Simulation summary

Within GLLB-SC, Ba2ZrTiO6 [Pmm2] (-2.25% biaxial strain in the (001) plane) is found to have a CBM effective mass of 1.06 mₑ. MgCo2O3 [P3m1] was studied in rigid-ion Morse (force field) (remark: not the ground state), where its incompressibility equals 119 GPa. Within GGA-PBE, TiNbMoAl [F-43m] (remark: doubtful) is found to have a D(E) averaged from about 0.2 eV below to about 0.2 eV above EF of 0.380 states/eV per atom and a Fermi-surface average of vF of 2.109 10⁵ m/s. A 2D slab of TiSn3S7Se was studied in AM05, where its ionization energy equals 6.37 eV. Within SCAN, IrCoNiAl3 [P3m1] is found to have a magnetic moment per atom of 0.26 μB/atom. Within r²SCAN+D3(BJ), SbF3 [Pnma] is found to have a CBM effective mass of 2.93 mₑ. HfSi2 [Fm-3m] was studied in AM05, where its atomic volume equals 19.6 Å³/atom. Measurements on HfSi2 (Cmcm) find a volume of 16.23 Å³/atom (diffraction). SiO2 [P6422] was studied in GGA-PBE, where its computed smallest valence-to-conduction band gap at the same k-point equals 5.729 eV. In the lab, SiO2 (P42/mnm) shows an optical gap of 8.75 eV (single crystal, 290 K, optical absorption threshold).